CaPd$_5$ (#123), pH: 7 | a Pourbaix diagram (r²SCAN, with tabulated energies of ions and oxides) | Pourbaix decomposition energy at pH 7 and 0 V: 0.54 eV atom⁻¹ | proportion of atoms other than O and H forming aqueous or gaseous species at 0 V and pH 7: 17 % | PBR based on oxygen-containing solid products (pH 7, 0 V): 0.0
PrNi4In (F-43m), pH: 7 | a Pourbaix diagram (r²SCAN, with tabulated energies of ions and oxides) | Pourbaix decomposition energy at pH 7 and 0 V: 0.88 eV atom⁻¹ | proportion of atoms other than O and H forming aqueous or gaseous species at 0 V and pH 7: 17 % | PBR based on oxygen-containing solid products (pH 7, 0 V): 0.7